1. Ca₃NSb (space group #221): HSE06 hybrid DFT theoretical band gap 1.12 eV
2. A-lanthanum oxide, at 2 GPa: HSE06@PBE theoretical band gap 5.70 eV [observed: La2O3 (P-3m1) at ambient pressure: band gap 6.0 eV (approximate)]
3. antifluorite Rb2Se (space group Fm-3m), -2.25% biaxial strain in the (001) plane: HSE06@PBE theoretical band gap 2.67 eV
4. ZrSi2 (space group Fddd): DFT (PBEsol) theoretical band gap 0.00 eV [observed: ZrSi2 (Cmcm): band gap 0 eV (metallic, no gap)]
5. Al₃PAs₂ (space group #156), +1% biaxial strain in the (10-10) plane: r2SCAN meta-GGA theoretical band gap 1.61 eV
6. CaGaGeH (space group #156): WC theoretical band gap 0.29 eV
7. IrCu2Al3 (space group P4/mmm): DFT (PBEsol) theoretical band gap 0.00 eV
8. Al₂AsSb (space group #115): GW (G0W0@PBE) theoretical band gap 1.39 eV
9. rock-salt NaCl (space group Fm-3m), at 2 GPa: HSE06 hybrid DFT theoretical band gap 6.90 eV [observed: NaCl (Fm-3m) at ambient pressure: band gap 9.0 eV (approximate value)]
10. rock-salt strontium oxide (space group #225): PBEsol+D3(BJ) theoretical band gap 3.15 eV [observed: band gap 5.77 eV]
11. rock-salt tantalum carbide: optB88-vdW theoretical band gap 0.00 eV
12. CsCl-type LiHg (space group #221): DFT (PBEsol) theoretical band gap 0.00 eV
13. gallium nitride, at 8 GPa: r2SCAN meta-GGA theoretical band gap 2.81 eV [observed: GaN (P63mc) at ambient pressure: band gap 3.34 eV]
14. rock-salt TiN (space group Fm-3m), at 7.5 GPa: DFT (PBE) theoretical band gap 0.00 eV [observed: TiN (rock-salt (B1), Fm-3m) at ambient pressure: band gap 0 eV (a metal, no gap)]
15. InAl2N3 (space group P3m1), -3% biaxial strain in the (0001) plane: HSE06 hybrid DFT theoretical band gap 2.16 eV
16. InAlSb₂ (space group #115), -2.25% biaxial strain in the (001) plane: HSE06 hybrid DFT theoretical band gap 1.30 eV
17. hcp Cd (space group P63/mmc): revPBE+D3(BJ) theoretical band gap 0.00 eV [observed: band gap 0 eV (a metal, no gap)]
18. CaPd₂P₂ (space group #69): LAK theoretical band gap 0.00 eV [observed: CaPd2P2 (ThCr2Si2 type, I4/mmm): band gap 0 eV (a metal, no gap)]
19. rock-salt lanthanum monosulfide (space group #225), +2% biaxial strain in the (001) plane, other dimensions held: r2SCAN meta-GGA theoretical band gap 0.00 eV [observed: unstrained LaS (Fm-3m): band gap 0 eV (a metal, no gap)]
20. ZrTaC₂ (space group #187), on the lattice of ZrWC2: DFT (PBEsol) theoretical band gap 0.00 eV
21. thallium indium disulfide-III (space group #194): GW (G0W0@PBE) theoretical band gap 0.58 eV [observed: TlInS2 (C2/c): band gap 2.2 eV (indirect)]
22. SnSi₃ (space group #115), -2.4% uniaxial strain along [100]: HSE06 hybrid DFT theoretical band gap 0.50 eV
23. AgCuIn2 (space group P-3m1): DFT (PBEsol) theoretical band gap 0.00 eV
24. delafossite copper gallium oxide: r2SCAN meta-GGA theoretical band gap 1.28 eV [observed: band gap 2.55 eV (powder, optical absorption)]